DFT results

## cubic rhenium trioxide, +1% uniaxial strain along [001]
DFT-LDA results
V/N: 13 Å^3/atom
expt.: unstrained ReO3 (Pm-3m): volume = 13.02 Å³/atom (diffraction)

## Ce2YLuO6 in Pm
r2SCAN meta-GGA results
remark: doubtful: it includes the strain energy of another functional's geometry
E_f: -3.8 eV per atom

## LiCrOS in P3m1
DFT (PBEsol) results
remark: not the ground state
magnetization M: 0.8 Bohr magnetons per atom

## wurtzite lithium fluoride
DFT (PBEsol) results
lowest q = 0 optical phonon frequency ν_opt (minus sign if imaginary): 145.3 1/cm
one-third of the trace of the high-frequency dielectric tensor: 1.905
expt.: LiF (Fm-3m): electronic permittivity = 1.93 (290 K)

## GeTiO4 in Cmmm
HSE06 hybrid DFT results
theoretical VBM–CBM gap: 2.9 eV

## GeC in P3m1, -1.5% biaxial strain in the (0001) plane
r2SCAN meta-GGA results
lowest q = 0 optical phonon frequency ν_opt (minus sign if imaginary): 59.23 1/cm
one-third of the trace of the high-frequency dielectric tensor: 7.447
directionally averaged long-wavelength refractive index: 2.729
extraordinary minus ordinary refractive index: 0.082

## Al2B4N5Sb in Amm2
revPBE results
remark: doubtful: it includes the strain energy of another functional's geometry
E_f: -0.2 eV per atom

## CdSiCO in P3m1
MACE-MPA-0 (machine-learned potential) results
E_f: 0.1 eV per atom

## TaWSi4 in Cmmm
DFT (PBEsol) results
remark: without LO-TO splitting
ω_max(Γ): 404 1/cm

## PbS in P63/mmc
MACE-MPA-0 (machine-learned potential) results
G_VRH: 21.56 GPa
modulus of elasticity (Hill average): 56.22 GPa
relative energy (rocksalt phase = 0): 55.50 meV atom⁻¹
νH: 0.303
polycrystalline longitudinal sound velocity: 3.257 km/s
polycrystalline transverse sound velocity: 1.730 km/s
expt.: PbS (Fm-3m): shear modulus = 34.3 GPa (treated as isotropic solid), Poisson's ratio = 0.28 (300 K, ultrasonic pulse-echo), transverse speed of sound = 2.05 km/s (from the shear modulus and density); PbS (NaCl type, Fm-3m): longitudinal speed of sound = 3460 m/s; PbS (cubic, Fm-3m): Young's modulus = 84 GPa (293 K, polycrystal average from single-crystal data)

## WMoN3F3 in Cm, +2.4% biaxial strain in the (100) plane, other dimensions held
DFT (PBEsol) results
average nearest-neighbor distance: 1.860 Å
shortest bond length from N to its first coordination sphere: 1.696 Å
maximum first-shell bond length around nitrogen: 1.858 Å

## ZrSiC2 in P3m1
PBE0@PBE results
theoretical VBM–CBM gap: 2.5 eV

## ordered W0.5Mo0.5N in P-3m1
SevenNet-0 (machine-learned potential) results
G_VRH: 128.5 GPa
modulus of elasticity (Hill average): 347.9 GPa
C11: 569.3 GPa
C12: 363.9 GPa
C13: 216.9 GPa
C33: 838.4 GPa

## CaF2 (calcium fluoride) in Fm-3m
DFT (PBEsol) results
length of lattice vector a: 5.418 Å
ρ_calc: 3.260 g cm⁻³
average nearest-neighbor distance: 2.346 Å
shortest bond length from F to its first coordination sphere: 2.346 Å
maximum first-shell bond length around fluorine: 2.346 Å
expt.: a = 5.463 Å, density = 3.18 g/cm³ (CaF2 type)

## Sc2AlN3 in I4/mmm
HSEsol results
theoretical VBM–CBM gap: 1.3 eV

## Ta3VS10 in Amm2
HSE06 hybrid DFT results
theoretical VBM–CBM gap: 1.0 eV

## ErZnPb in F-43m, +1.5% biaxial strain in the (001) plane
SevenNet-l3i5 (machine-learned potential) results
remark: not the ground state
V/N: 25 Å^3/atom

## HfZrI8 in P2
SevenNet-0+D3(BJ) (machine-learned potential) results
lowest q = 0 optical phonon frequency ν_opt (minus sign if imaginary): 26.00 1/cm

## CoNiGeSi in Pmm2, +1.2% biaxial strain in the (010) plane
AM05 results
V/N: 12 Å^3/atom

## SnTe2 (tin ditelluride) in P63mc
PBE+D3(BJ) results
ρ_calc: 6.798 g cm⁻³
average nearest-neighbor distance: 3.004 Å
length of lattice vector a: 4.196 Å
c: 11.98 Å
⟨dNN⟩ (Te site, 3-fold coordination): 3.010 Å

## LaAlO3 in R3m
MACE-MPA-0 (machine-learned potential) results
E_f: -3.2 eV per atom
expt.: La2Al2O6 (R-3c): formation enthalpy = -3588 kJ/mol (298 K)

## γ-molybdenum monocarbide in P-6m2, +0.75% shear strain between [1-100] and [11-20]
DFT (PBE) results
remark: without LO-TO splitting
ω_max(Γ): 592 1/cm

## Tl2RbBiI6 in Fm-3m
DFT (PBE) results
theoretical VBM–CBM gap: 2.5 eV

## SnWS2Te2 in P3m1
rev-vdW-DF2 results
theoretical VBM–CBM gap: 0.0 eV